Simulation summary

KCN<sub>6</sub>O<sub>2</sub>(010) surface (P-1, no. 2), 12.1 Å thick | HSE | surface energy γ: 0.1 J/m^2
Pt2S3 (R-3m) | r2SCAN+D3(BJ) | a: 3.572 Å | c-axis lattice parameter: 48.52 Å
ZnNi<sub>2</sub>Sc(110) surface (P4/mmm, no. 123), 4.4 Å thick | LDA (remark: doubtful) | DOS near E<sub>F</sub> (about ±0.2 eV): 0.539 states/eV per atom
MoFr<sub>2</sub>OCl<sub>5</sub> (I4mm, no. 107), neutral chlorine self-interstitial (Cl<sub>i</sub>), 36 atoms per supercell, pure elements as reference | SOGGA (remark: doubtful: it includes the strain energy of another functional's geometry) | defect formation enthalpy ΔH<sub>f</sub>: 0.8 eV
PtRhY (C2/m, no. 12) | HSE12s | DOS near E<sub>F</sub> (about ±0.4 eV): 0.614 states/eV per atom
RuTaZr, (110) surface slab, about 11 Å thick, with cobalt in place of the outermost ruthenium | GGA-PBEsol | DOS near E<sub>F</sub> (about ±0.2 eV): 0.955 states/eV per atom | DOS spin polarization near E<sub>F</sub>: 0.43 % | largest atomic spin magnetic moment: 0.087 Bohr magnetons
SnRa<sub>2</sub>(311) surface (Fm-3m, no. 225), 10.2 Å thick | SCAN+rVV10 (remark: doubtful: it includes the strain energy of another functional's geometry) | surface energy γ: 0.6 J/m^2
A15 Nb<sub>3</sub>Ge (Pm-3n, no. 223) | AM05 | DOS near E<sub>F</sub> (about ±0.4 eV): 1.116 states/eV per atom
stannite-type CoCu<sub>2</sub>GeS<sub>4</sub>, substitutional silver impurity at the copper site (Ag<sub>Cu</sub>), site fraction 1/8 | GW (G₀W₀@r2SCAN) (remark: not the ground state) | calculated maximum gap around the Fermi energy: 1.022 eV | calculated occupied-unoccupied gap: 1.022 eV
AlInS<sub>2</sub>Se (Cmc2<sub>1</sub>, no. 36), atomically thin sheet, 2 layers thick | HSE06+D3 | electron affinity (EA): 4.3 eV
AlMo<sub>2</sub>Nb<sub>2</sub>C<sub>3</sub> (P6<sub>3</sub>/mmc, no. 194), substitutional tungsten impurity at the molybdenum site (W<sub>Mo</sub>), 6.25% W doping | GGA-PBEsol | DOS near E<sub>F</sub> (about ±0.4 eV): 0.459 states/eV per atom
ZnGaInO<sub>4</sub> (R3m, no. 160), substitutional rhenium impurity at the indium site (Re<sub>In</sub>), site fraction 1/4 | HSE (remark: doubtful: the moment doesn't fit the electron count, so bands are partly filled on this k-mesh) | calculated maximum gap around the Fermi energy: 1.896 eV | calculated occupied-unoccupied gap: 0.000 eV | total magnetization of the cell: 2.251 Bohr magnetons | largest atomic spin magnetic moment: 2.106 Bohr magnetons [experiment: undoped ZnGaInO4 (R-3m): band gap = 3.27 eV (powder, optical gap)]
Mg4ScRh5 (P4/mmm), Al substituting for Mg (next to 5 Mg, 8 Rh and 1 Sc), 1 in 16 | r²SCAN | a: 3.123 Å | c-axis lattice parameter: 15.40 Å | mean distance between the dopant and its 14 nearest neighbours: 2.834 Å | volume change per atom: -0.590 %
V5Mo7 (C2/m), (100) surface, 19.4 Å film | HSE (remark: doubtful: it includes the strain energy of another functional's geometry) | surface energy γ: 3.2 J/m^2
Ag2HgSiSSe3 (Cm), As substituting for S, 1 in 4 | SCAN+rVV10 | calculated occupied-unoccupied gap: 0.000 eV
NiK<sub>2</sub>Br<sub>5</sub> (I4mm, no. 107), neutral potassium self-interstitial (K<sub>i</sub>), supercell of 32 atoms | r2SCAN0 | calculated maximum gap around the Fermi energy: 1.637 eV | calculated occupied-unoccupied gap: 0.430 eV | total magnetization of the cell: 5 Bohr magnetons | largest atomic spin magnetic moment: 1.621 Bohr magnetons